formula & symmetry & case & expt. & functional & remark & top zone-centre optical mode [cm⁻¹] \\
\hline
ScTaCl8 & P2 & - & - & PET-OMat-S+D3(BJ) (machine-learned potential) & without LO-TO splitting & 408 \\
Mg2LaSbO6 & R-3 & - & - & MACE-MPA-0 (machine-learned potential) & without LO-TO splitting & 677 \\
BaPbSn$_{2}$O$_{6}$ & P4/mmm & - & - & MACE-MPA-0 (machine-learned potential) & without LO-TO splitting & 664 \\
TaNbCN & Pmm2 & -1.2% (010) biaxial strain & - & PET-OMat-S (machine-learned potential) & without LO-TO splitting & 642 \\
CuAu-ordered CuInS2 & P-4m2 & -2% uniaxial strain along [100] & unstrained CuInS2 (I-42d): highest zone-centre phonon 328 cm⁻¹ (infrared spectroscopy) & DFT (PBEsol) & without LO-TO splitting & 307 \\
CsPbClBr$_{2}$ & P4/mmm & - & - & SevenNet-l3i5 (machine-learned potential) & without LO-TO splitting & 99 \\
B1 LaAs & - & +1.5% [110] uniaxial strain & - & PBE+D3(BJ) & without LO-TO splitting & 134 \\
WSnSe4 & P-6m2 & - & - & DFT (LDA) & without LO-TO splitting & 277 \\
CsKPtF$_{6}$ & F$\bar{4}$3m & - & - & DFT (PBE) & doubtful; without LO-TO splitting & 550 \\
LaYO$_{3}$ & P3m1 & at 7.5 GPa & - & DFT (PBEsol) & without LO-TO splitting & 514 \\
cubic perovskite CsCdF3 & Pm-3m & - & - & PET-OMat-S (machine-learned potential) & without LO-TO splitting & 339 \\
GeSi3 & C2 & -4.5% biaxial strain in the (001) plane, other dimensions held & Si0.75Ge0.25 (diamond-type random alloy, Fd-3m): highest zone-centre phonon 502 cm⁻¹ (film, 300 K, Raman scattering) & Tersoff (force field) & without LO-TO splitting & 636 \\
Ga$_{5}$Sb$_{4}$Bi & Cm & - & - & PET-OMat-S (machine-learned potential) & without LO-TO splitting & 210 \\
2H-GaAs & - & +1.5% (0001) biaxial strain & GaAs (P63mc): highest zone-centre phonon 267 cm⁻¹ (nanostructure, Raman scattering at room temperature) & Tersoff (force field) & without LO-TO splitting & 342 \\
TaRuCoAl & P4mm & at 6 GPa & - & MACE-MPA-0 (machine-learned potential) & without LO-TO splitting & 358 \\
In4Se3S & Pm-3m & - & - & DFT (PBEsol) & without LO-TO splitting & 155 \\
ordered Ga$_{0.5}$Al$_{0.5}$N & P3m1 & +1% (0001) biaxial strain & - & DFT (PBEsol) & without LO-TO splitting & 692 \\
TiAu$_{2}$ & I4/mmm & - & - & MACE-MPA-0 (machine-learned potential) & without LO-TO splitting & 201 \\
wurtzite ZnS & P6$_{3}$mc & uniaxial [0001] strain of +1%, laterally clamped & unstrained ZnS (F-43m): highest zone-centre phonon 277 cm⁻¹ (Raman scattering at room temperature) & DFT (PBE) & without LO-TO splitting & 315 \\
tetragonal GeO$_{2}$ & - & at 4.5 GPa & GeO2 (rutile-type, P42/mnm) at ambient pressure: highest zone-centre phonon 873 cm⁻¹ (300 K, micro-Raman spectroscopy) & PET-MAD-S 1.6 (machine-learned potential) & without LO-TO splitting & 865 \\
InCl$_{2}$ & Pnna & - & - & DFT (PBEsol) & without LO-TO splitting & 324 \\
Zn$_{2}$InAlO$_{5}$ & P6$_{3}$/mmc & +1% (0001) biaxial strain & - & DFT (r2SCAN) & without LO-TO splitting & 753 \\
cuprite-type Ag$_{2}$O & - & sheared by +2.4% between the [001] and [110] axes & unstrained Ag2O (Pn-3m): highest zone-centre phonon 540 cm⁻¹ (powder, 300 K, far-infrared absorption) & DFT (PBE) & without LO-TO splitting & 519 \\
P-AuBr & - & -2.4% (001) biaxial strain & - & PBE+D3(BJ) & without LO-TO splitting & 239 \\
Sb$_{2}$AlP$_{2}$As & I$\bar{4}$m2 & - & - & MACE-MPA-0 (machine-learned potential) & without LO-TO splitting & 355 \\
Zr$_{3}$Si$_{3}$N$_{8}$ & P$\bar{6}$ & at the lattice parameters of Ge$_{3}$Si$_{3}$N$_{8}$ & - & DFT (PBEsol) & without LO-TO splitting & 1057 \\
GaTe & - & sheet & - & r2SCAN+D3(BJ) & without LO-TO splitting & 294 \\
LiOsSi$_{2}$O$_{6}$ & Fm$\bar{3}$m & - & - & MACE-MPA-0 (machine-learned potential) & without LO-TO splitting & 780 \\
ZrCrN$_{2}$ & P4/mmm & - & - & PET-OMat-S (machine-learned potential) & without LO-TO splitting & 527 \\
ordered Hf$_{0.5}$Zr$_{0.5}$Se$_{2}$ & P$\bar{4}$m2 & at 1 GPa & - & DFT (PBEsol) & without LO-TO splitting & 234 \\
WSSe & P-6m2 & - & WSSe (Janus 2H-type monolayer, P3m1): highest zone-centre phonon 420 cm⁻¹ (monolayer, 298 K, Raman) & GFN1-xTB (tight binding) & without LO-TO splitting & 439 \\
ordered HgS$_{0.5}$Se$_{0.5}$ & P$\bar{4}$m2 & - & - & DFT (PBEsol) & without LO-TO splitting & 227 \\